TlPF6 (Pa-3): theory against experiment

Volume
- calculated, r2SCAN+rVV10: 14.15 Å³/atom
- calculated, r2SCAN meta-GGA: 14.86 Å³/atom
- lab: 15.64 Å³/atom (diffraction)